rVV10 run on Al3GaSn4Te4 (#6) finished: compression modulus = 27 GPa
r2SCAN run on Pt3Cu2Al10 (#12), neutral Cu vacancy, 45 atoms per supercell, pure elements as reference (remark: doubtful) finished: defect formation enthalpy ΔH_f = 1.7 eV
LDA run on (101) MoRh3Zn2 surface (#123), 8.2 Å thick layer finished: work function = 4.7 eV
r2SCAN run on K3H2F (I4/mmm), neutral K vacancy (next to 4 F and 2 H), 30-atom cell finished: net magnetic moment of the simulation cell (spin only) = 1 μB, largest on-site spin moment = 0.185 μB
PBEsol+DMFT run on Fe2Co2Ni (#107) finished: maximum PM-phase persistent d-shell moment = 1.823 μB, maximum equal-time d-shell moment = 2.390 μB
r2SCAN run on YbAl2Ge2 (#164) finished: V/N = 21 Å³ per atom [lab value: volume 21.34 Å³/atom (293 K, diffraction)]
r2SCAN run on tantalum disilicide (TaSi2) (#151), Ir-on-Si substitution, sublattice concentration 1/18 finished: substitution energy E_sub = 1.1 eV
HSE06 run on (010) SrSbO2Cl surface (#11), 4.2 Å thick layer finished: surface energy per unit area = 0.3 J/m^2
MACE-MPA-0 (machine-learned potential) run on Zr3Pd2In (P4/mmm) finished: Voigt–Reuss–Hill shear modulus = 30.56 GPa, modulus of elasticity (Hill average) = 84.00 GPa, elastic stiffness c11 = 136.0 GPa, elastic stiffness c12 = 82.63 GPa, elastic stiffness c13 = 108.3 GPa, elastic stiffness c33 = 153.0 GPa
HSE06 run on Zr5Pb3Se (#193), Te-on-Se substitution, sublattice concentration 1/4 finished: substitution energy E_sub = 1.7 eV
r2SCAN run on (100) ScNbPt2Sn2 surface (#31), 4.4 Å thick layer finished: ionisation energy = 4.3 eV
PBEsol run on V7Rh (I4/mmm), (100) surface, 8.4 Å film finished: DOS within ~0.2 eV of E_F = 1.097 states/eV per atom